[HSE06 hybrid DFT] CdZn3O4 in R-3m, +2% biaxial strain in the (0001) plane, other dimensions held: calculated VBM–CBM gap = 1.73 eV; vs lab value: CdZn3O4 (alloy, P63mc): band gap = 2.46 eV (film, near-band-edge luminescence)
[SOGGA] RuNiPtAl in F-43m: cell volume per atom = 13.2 A^3/atom
[r2SCAN+D3(BJ)] C10H4Bi2S2 in P2_1/c: cell length a = 3.530 angstrom, cell length b = 8.968 angstrom, lattice parameter c = 16.29 angstrom, density = 3.945 g/cc, avg. NN distance rNN = 1.383 angstrom, conventional unit-cell parameter β = 98.13 °
[DFT-LDA] Mo4Ir in I4/m (remark: doubtful: it includes the strain energy of another functional's geometry): heat of formation = 0.09 eV atom⁻¹
[DFT-LDA] TiRu3 in I4/mmm, using the TiAl3 cell parameters: D(E) averaged from about 0.2 eV below to about 0.2 eV above EF = 1.331 states/eV per atom, average Fermi velocity = 3.020 10⁵ m/s
[r2SCAN meta-GGA] GeV5C5Sn in Pmm2: D(E) averaged from about 0.4 eV below to about 0.4 eV above EF = 0.646 states/eV per atom, spin polarisation near the Fermi level = 22.61 %, highest spin moment of any atom = 1.659 μB
[PBEsol+DMFT] Mn4CoCu7Al4 in P-43m: largest long-lived d-shell local moment in the paramagnetic state = 3.241 μB, maximum equal-time d-shell moment = 3.440 μB
[rVV10] C5H5NTe3 in P-1: cell volume per atom = 15.1 A^3/atom
[DFT (PBEsol)] chalcopyrite MgGeP2: E_onset (α = 10 μm⁻¹) = 2.138 eV, power reflection coefficient at 589 nm = 40.24 %, n(589 nm) = 4.441, extinction coefficient k at 589 nm = 0.351, n(193 nm) = 1.503, extinction coefficient k at 193 nm = 2.554
[PBEsol+DMFT] Co2Cu5Al in R-3m, -1.5% uniaxial strain along [0001]: largest long-lived d-shell local moment in the paramagnetic state = 0.929 μB, maximum equal-time d-shell moment = 1.629 μB, quasiparticle mass renormalization = 2.498
[HSE06 hybrid DFT] Cs2HfBr5I in I4mm, under biaxial strain of -1% in the (110) plane: cell volume per atom = 39.6 A^3/atom
[r2SCAN meta-GGA] Ga4NAs2P in R3m, P = 5 GPa: volume change = -4.985 %
[DFT (PBEsol)] Hf2MgSi2 in Immm: heat of formation = -0.60 eV atom⁻¹
[PET-OMat-S (machine-learned potential)] Ca2MgCu4Ga3 in P-4m2: min. optical phonon freq. at Γ (imag. as negative) = 39.20 cm-1
[DFT (PBEsol)] Ru3PtNi2 in P3m1: heat of formation = 0.06 eV atom⁻¹
[DFT (PBEsol)] MgPd4Zn2Ga in P4/mmm (remark: doubtful: it relaxed to a cell whose proportions differ from the given one's by over 8%): calculated VBM–CBM gap = 0.00 eV